LAK predicts that Al1 As2 In4 N3 (space group R3m, #160) has a calculated energy band gap of 0.00 eV.
PET-OMat-S (machine-learned potential) gives FeCoB2 (space group P21/m) (+1.5% uniaxial strain along [010]) a cell volume per atom of 7.9 Å³/atom.
rev-vdW-DF2 gives tetragonal PbVO₃ a highest spin moment of any atom of 0.890 Bohr magnetons.
DFT (PBEsol) predicts that InNiAu₂Sn₂ intermetallic (space group Immm, #71) has a DOS within ~0.2 eV of EF of 0.447 states/eV per atom.
DFT-LDA gives ordered Si₀.₅Ge₀.₅ (space group Pmma, #51) a bulk modulus B of 85 GPa.
DFT (r2SCAN) gives Bi₂ScAlO₆ (bismuth scandium aluminum oxide) (space group P4/mmm, #123) a calculated energy band gap of 1.33 eV.
MEAM (force field) gives TiAl2 (space group Cmmm) (-2.4% uniaxial strain along [100]) a strain energy per atom of 3.473 meV atom⁻¹ and a longitudinal stress in uniaxial tension (+) or compression (−) of -2.768 GPa.
DFT (PBEsol) predicts that rutile WO2 (space group P42/mnm) (+1.2% biaxial strain in the (001) plane) has a cell volume per atom of 11.2 Å³/atom. In experiments on unstrained WO2 (P21/c), the volume is 11.09 Å³/atom (diffraction).
DFT-LDA predicts that ordered Sc₀.₅In₀.₅N (space group Pmn2₁, #31) has an E_f of -1.10 eV/atom.
GFN1-xTB (tight binding) gives ordered InP₀.₅As₀.₅ (space group P4̄m2, #115) a cell volume per atom of 27.2 Å³/atom.
PBE0@PBE gives antifluorite Li2Te (space group Fm-3m) a calculated energy band gap of 3.81 eV.
GW (G0W0 from PBE) gives cubic perovskite BaTiO₃ (-2.4% uniaxial strain along [111]) a calculated energy band gap of 3.02 eV. Experiment gives unstrained BaTiO3 (Pm-3m) a band gap of 3.41 eV (thermal gap from high-temperature equilibrium conductivity (above 600 C), conductivity minimum vs PO2).